First-principles data

Ba$_2$O$_7$Sr$_2$ in P4/mmm, #123, (110) slab by r²SCAN+rVV10 (remark: the crystal distorts in a learned potential) -> ionisation potential from a semi-local functional 3.34 eV, electron affinity (semilocal DFT) 0.97 eV
LiZrTiTaC2S2 in R3m, (0001) surface by the study of adsorption in HSE06+D4 (starting from r²SCAN's structures) (remark: on one of two sides that nearly tie) -> H* adsorption energy ΔE$_{ads}$ (hybrid DFT, HSE06+D4) 0.90 eV
AgO$_3$Zr in P-1, #2 by DFT-r2SCAN -> heat of formation -2.15 eV per atom
MgPtTeO6 in P6322 by DFT-r2SCAN -> heat of formation -1.33 eV per atom
Nb$_2$PtSe$_6$ in P-3m1, #164, (0001) slab by RPBE -> RPBE-calculated carbon adsorption energy ΔE_C* 3.38 eV, CH$_3$ adsorption energy (RPBE) 1.07 eV, E$_{ads}$(C) − E$_{ads}$(CH$_3$) (RPBE) 2.31 eV
Ir$_3$Sc$_4$Sn in P4/mmm, #123 by DFT-r2SCAN -> mean atomic volume 17.9 Å3/atom
ClHHgS$_2$Zn in P2$_1$/m, #11 by HSE06+D3 -> mean atomic volume 20.8 Å3/atom
zircon-type HfO$_4$Si, oxygen vacancy by the study of a defect (r²SCAN, against HSE06's band edges) -> defect formation energy for a midgap Fermi level, minimized over the allowed atomic chemical potentials 1.52 eV
AgInSiSe4 in I-4 by DFT-r2SCAN -> heat of formation -0.53 eV per atom
Al$_2$InO$_6$Y in Pmc2$_1$, #26 by DFT-r2SCAN -> modulus of elasticity in shear 117 GPa, Young's modulus 297 GPa
Cu$_3$O$_4$V in I-42m, #121 by DFT-PBEsol -> theoretical band gap 0.11 eV [experiment: optical gap 1.17 eV (roughly, at an unstated temperature, by diffuse reflectance, on a powder)]
Al$_4$IrLa$_4$Ni$_3$ in Pm, #6, (101) slab by DFT-r2SCAN -> adsorption energy of the undissociated CH$_4$ molecule with the r²SCAN meta-GGA -0.16 eV
AgCd$_7$GaMg$_{23}$O$_{32}$ in Cm, #8, (110) slab by DFT-r2SCAN -> E$_{surf}$ 1.28 J/m^2
Ge$_3$Ti$_4$W in I4/mcm, #140 by DFT-r2SCAN -> magnetic moment per atom 0.00 Bohr magnetons per atom
CuHgBeAlTe4 in I-4 by DFT-r2SCAN -> heat of formation -0.37 eV per atom
Ni3Ga4Sb in R3m by DFT-r2SCAN -> calculated density 7.91 g cm⁻³, cohesive energy per atom 3.79 eV per atom, electronic DOS g(E$_F$) 0.273 per eV per atom